DFT results

mBEEF gives the (1 1 0) facet of Fe-Pt-Zn compound FePt₂Zn (No. 123) (9.8 Å film) a work function of 4.97 eV.
LDA+SOC predicts that a (110) surface slab of Ti-Mo-Al compound Ti₂MoAl (about 14 Å thick, with W for the outermost Ti) has a work function of 5.13 eV.
HSE06 gives the (100) surface of La2AgCu (Pmn21) (9.4 Å film) a work function of 3.11 eV.
PBEsol gives the (3 1 1) facet of gamma′-TaCo₃ (4.3 Å film) a work function of 4.55 eV.
HSE06 predicts that the (1 1 0) facet of Sc-Ni-In compound Sc₂NiIn (No. 123) (11.2 Å film) has a work function of 3.75 eV.
vdW-DF3-opt1 predicts that the (1 0 0) facet of Ag-Al compound Ag₄Al₇ (No. 12) (9.1 Å film) has a work function of 4.15 eV.
BEEF-vdW predicts that a (010) film of MgZrNi2 (about 10 Å thick (on the ordered crystal's own axes), with In for the outermost Mg) has a work function of 4.25 eV.
r2SCAN gives the (0 0 1) facet of Mg-Pd-Sn compound Mg₂PdSn₂ (No. 141) (9.8 Å film) a work function of 4.00 eV.
As measured, Li (Im-3m) has a work function of 2.9 eV. r2SCAN predicts that the (0001) facet of 9R Li (No. 166) (22.3 Å film) has a work function of 3.26 eV.
HISS predicts that the (100) surface of Pt8PdCu2 (C2/m) (13.4 Å film) has a work function of 5.23 eV.
PBEsol predicts that the (1 0 0) facet of NdZnAsO (No. 129) (4.0 Å film) has a work function of 4.30 eV.
SG4 gives the (0 0 1) facet of Hf-Ni-Cu compound Hf₂Ni₃Cu₄ (No. 12) (6.0 Å film) a work function of 4.70 eV.
HSE06 gives the (110) surface of Hf3Zr6N (Cmc21) (8.3 Å film) a work function of 3.56 eV.
LDA predicts that the (1 1 0) facet of Zr-Ta-Ru compound ZrTaRu (No. 107) (11.3 Å film) has a work function of 3.77 eV.
PBEsol+SOC predicts that the (100) surface of FeRhNi2 (I4/mmm) (3.6 Å film) has a work function of 4.81 eV.
HSE03 gives the (0 0 1) facet of niobium vanadium carbide (Nb₂V₂C₃) (No. 12) (10.0 Å film) a work function of 3.65 eV.
r2SCAN gives a (0001) surface slab of Fe-Al compound Fe₂Al (about 10 Å thick ({111} on the underlying cubic axes), with Co for the outermost Fe) a work function of 4.20 eV.
r2SCAN+rVV10 predicts that the (0 1 0) facet of Sc₂NO (No. 15) (12.5 Å film) has a work function of 3.31 eV.
PBEsol gives a (110) film of Ni2AgSi (about 8 Å thick (on the ordered crystal's own axes), with Zn for the outermost Ag) a work function of 4.67 eV.
HSE06 predicts that the (1 0 0) facet of zirconium niobium nitride (Zr₄NbN₄) (No. 87) (3.5 Å film) has a work function of 2.69 eV.